Y2ScInN4 (R3m) | LDA | formation energy per atom: -1.60 eV/atom
ZnBi2GeO6 (R3, #146) | r2SCAN | hole effective mass (harmonic mean over directions): 1.758 m_e
TaSi5C6 (P3m1, #156) | PET-OMat-S (machine-learned potential) (remark: doubtful: the cell is unstable against strain in DFT) | arithmetic mean of the Voigt and Reuss shear moduli: 131.2 GPa | E_Hill: 323.5 GPa | elastic constant C11: 422.2 GPa | elastic constant C12: 100.3 GPa | elastic constant C13: 75.05 GPa | elastic constant C33: 474.7 GPa
dyscrasite (Ag3Sb) (Pmm2, #25) | r2SCAN | lattice constant a: 3.245 Å | length of lattice vector b: 4.700 Å | lattice parameter c: 5.166 Å | D_calc: 9.386 g/cm³ | average nearest-neighbour interatomic distance: 2.917 Å [experiment: a = 2.979, b = 4.813, c = 5.215 Å (diffraction, on the paper's own axes), density = 9.74 g/cm³ (dyscrasite)]
NbWTa2Se8 (P3m1, #156), at 6 GPa | PBE+D3(BJ) | volume per atom: 19.2 Å^3/atom
GaAl2Sb2As (Imm2, #44) | PBE | softest optical mode frequency at q = 0 (negative if unstable): 64.76 1/cm
Zr2V3W4Mo (Cmm2, #35) | rev-vdW-DF2 | volume per atom: 16.0 Å^3/atom
InGa2AlO6 (Cm), at 12 GPa | r2SCAN | CBM effective mass: 0.27 m_e
WC-type NbN | PBEsol | density of states within about 0.2 eV of the Fermi energy: 0.118 states/eV per atom | E − E_rocksalt: -164.3 meV/atom
MnIrSi (Pnma) | PBEsol | volume per atom: 13.5 Å^3/atom
RhCu (Pmma, #51) | PET-OMat-S (machine-learned potential) | energy relative to the P-6m2 ordering: 24.72 meV/atom
L12 Pd3Au (Pm-3m, #221) | revPBE (remark: without LO-TO splitting) | ω_max(Γ): 179 1/cm
Ti2TaNbO8 (Pm, #6), +1.6% biaxial strain in the (100) plane | PBE | calculated energy gap: 0.00 eV
GeHfO4 (P-421m, #113) | PBE | formation energy per atom: -2.47 eV/atom
ilmenite-type NaNbO3 | SevenNet-0 (machine-learned potential) | relative total energy (R3c phase taken as zero): 0.500 meV/atom
Ta3CN2 (Imm2, #44), +1% biaxial strain in the (001) plane | MACE-MPA-0 (machine-learned potential) | volume per atom: 11.7 Å^3/atom